First-principles data

| compound | symmetry | system | theory | remark | average volume per atom [Å³ per atom] | observed |
|---|---|---|---|---|---|---|
| RuCoSi4 | R-3m | - | DFT-PBE | - | 14.1 | - |
| Li2MgPb | P63/mmc | - | SevenNet-0 (machine-learned potential) | - | 22.5 | Li2MgPb (Fm-3m): volume 19.49 Å³/atom (diffraction) |
| trigonal Hg4SSe3 | P3m1, no. 156 | - | DFT (r2SCAN) | doubtful | 28.8 | - |
| β-Pt2Si | - | -3% uniaxial deformation along [1-100] | MACE-MPA-0 (machine-learned potential) | - | 14.9 | unstrained Pt2Si (I4/mmm): volume 15.49 Å³/atom (diffraction) |
| TiWO5 | Cc | - | SevenNet-l3i5 (machine-learned potential) | - | 11.9 | - |
| monoclinic WMo3N4 | P2/m, no. 10 | +1% uniaxial deformation along [010] | PET-OMat-S (machine-learned potential) | - | 10.1 | - |
| orthorhombic TiMoCoAl | Pmmm, no. 47 | - | EAM (force field) | doubtful: it relaxed to a cell whose proportions differ from the given one's by over 8% | 15.6 | - |
| B1 MgO | - | - | DFT-PBEsol | - | 9.4 | volume 9.35 Å³/atom (300 K, diffraction) |
| cubic SrSi2 | P4132, no. 213 | - | DFT-PBE | - | 23.4 | volume 23.26 Å³/atom (diffraction) |
| trigonal CdZnSeTe | P3m1, no. 156 | - | PET-OMAD-S (machine-learned potential) | - | 28.1 | - |
| trigonal MnTiPSb | P3m1, no. 156 | under 2 GPa pressure | MACE-MPA-0 (machine-learned potential) | - | 17.2 | - |
| monoclinic Ca2Mg4AsBi3 | Cm, no. 8 | - | PET-MAD-S 1.6+D3(BJ) (machine-learned potential) | - | 27.8 | - |
| tetragonal Ti2CuAl | P4/mmm, no. 123 | ε_biax = -0.5% in the (001) plane | PET-OMAD-S (machine-learned potential) | - | 14.7 | - |
| monoclinic LiScBiNbO6 | Pm, no. 6 | - | DFT-PBEsol | - | 13.3 | - |
| 2H-WSe2 | P63/mmc | - | GFN1-xTB (tight binding) | - | 18.9 | volume 20.15 Å³/atom (diffraction) |
| trigonal Zr2S3Se | P-3m1, no. 164 | - | MACE-MPA-0+D3(BJ) (machine-learned potential) | - | 22.8 | - |
| tetragonal CsReSe4 | I41/amd, no. 141 | - | DFT-PBE | - | 40.9 | - |
| monoclinic BaSb2 | P21/m, no. 11 | - | DFT-PBEsol | - | 34.0 | - |
| MgCdZn2O4 | Pm | - | DFT-PBEsol | - | 12.9 | - |
| Mg6ZnO7 | R-3m | +1.6% uniaxial strain along [0001] | DFT-PBE | - | 9.8 | - |
| LiLaBr4 | R-3m | - | vdW-DF-C09 | - | 27.0 | - |
| tetragonal Sn2Si3Ge5 | I-4m2, no. 119 | ε_biax = -2.4% in the (001) plane | vdW-DF | - | 25.8 | - |
| orthorhombic HfZrSi2O8 | Pmmm, no. 47 | - | DFT-PBEsol | - | 10.4 | - |
| orthorhombic NbWTe4 | Pmn21, no. 31 | ε_biax = +2.4% in the (100) plane | PBE+D3(BJ) | - | 25.7 | - |
| InGaO3 | I4/mcm | - | DFT (r2SCAN) | - | 10.8 | InGaO3 (P63/mmc): volume 11.42 Å³/atom (diffraction) |
| monoclinic Ta3Si3C5 | Cm, no. 8 | ε_biax = +1% in the (001) plane | DFT-PBEsol | - | 10.6 | - |
| wurtzite GaN | P63mc, no. 186 | - | DFT (r2SCAN) | - | 11.4 | volume 11.52 Å³/atom (diffraction) |
| tetragonal HfZrO4 | I41/a, no. 88 | +1.5% uniaxial deformation along [001] | SevenNet-l3i5 (machine-learned potential) | - | 11.7 | - |
| monoclinic Co4PtSi10 | C2/m, no. 12 | - | DFT (r2SCAN) | - | 13.1 | - |
| double perovskite Ca2TiSiO6 | - | ε_biax = +3% in the (001) plane | DFT-PBEsol | - | 10.6 | unstrained Ca2TiSiO6 (Fm-3m): volume 10.17 Å³/atom (diffraction) |
| rhombohedral PbSnSSe | R3m, no. 160 | - | DFT (LDA) | - | 32.3 | - |
| cubic LaRu4P12 | Im-3, no. 204 | -1% uniaxial deformation along [001] | r²SCAN+D3(BJ)-ATM | - | 15.3 | - |